Calculated properties

Formula; Space group; Case; Theory; Remark; Result; lab value
rhombohedral intermetallic PtNi2Pb4; R-3m; -; SevenNet-l3i5 (machine-learned potential); -; "elastic constant C44 27.43 GPa; Poisson's ratio (Hill average) 0.378; longitudinal speed of sound in a polycrystal 2.917 km/s; transverse speed of sound in a polycrystal 1.294 km/s; elastic Debye temperature 154.6 K"; -
hexagonal bismuth monotelluride; P63/mmc; -; GGA-PBEsol; -; volume 40.1 Å³/atom; BiTe (P-3m1): volume = 33.89 Å³/atom (diffraction)
cubic silver tetracyanoborate; P-43m; -; HSE12; -; theoretical band gap 6.58 eV; -
orthorhombic AlGaAsSb; Pmc21; -; N12-SX; -; theoretical band gap 0.91 eV; -
trigonal intermetallic Au5Ag4Bi; P3m1; -; r²SCAN; -; density of states within about 0.2 eV of the Fermi level 0.300 states/eV per atom; -
Ca4SbSe2Cl; I4/mmm; -; GGA-PBEsol; -; volume 26.8 Å³/atom; -
hexagonal cobalt zinc gallium nitride (Co4ZnGaN2); P-6m2; -; r²SCAN; -; "density of states within about 0.2 eV of the Fermi level 0.426 states/eV per atom; shear modulus (Hill average) 90.30 GPa; Young's modulus (Hill average) 236.1 GPa; elastic constant C11 317.6 GPa; elastic constant C12 149.4 GPa; elastic constant C13 129.7 GPa"; -
tetragonal potassium nickel hydride (K2NiH4); I4/mmm; -; r²SCAN; -; bulk modulus 18 GPa; -
SnCdGe2As4; P1; -; BEEF-vdW; -; density of states within about 0.4 eV of the Fermi level 0.224 states/eV per atom; -
monoclinic magnesium vanadium fluoride (MgVF6); Cm; -; GGA-PBEsol; -; theoretical band gap 0.00 eV; -
triclinic Al2In2Li4Se3S5; P1; -; AM05; -; theoretical smallest direct gap 2.721 eV; -
orthorhombic In5AsSb4; Cmmm; -; HSE; doubtful: it includes the strain energy of another functional's geometry; formation energy 0.10 eV/atom; -
tetragonal bilayer strontium ruthenate; -; +3.6% [110]/[001] shear strain; r²SCAN; -; "density of states within about 0.4 eV of the Fermi level 0.258 states/eV per atom; spin polarisation near the Fermi level -82.50 %; largest spin moment on one atom 1.251 μB; energy relative to the unstrained cell 3.563 meV/atom; shear stress 2.414 GPa"; -
BaTiRuO6; P-31m; at 1.5 GPa; PBEsol+DMFT; -; "largest lasting moment of a d shell in the paramagnet 0.388 μB; largest instantaneous moment of a d shell 1.722 μB; mass enhancement of the quasiparticles 1.104"; -
orthorhombic cesium rubidium lithium bromide (CsRbLi2Br4); Imm2; +2.4% [100]/[010] shear strain; DD-PBE0; -; theoretical smallest direct gap 6.944 eV; -
rhombohedral Zr4C3P; R-3m; -; PET-OMat-S (machine-learned potential); without LO-TO splitting; highest zone-center phonon 598 cm-1; -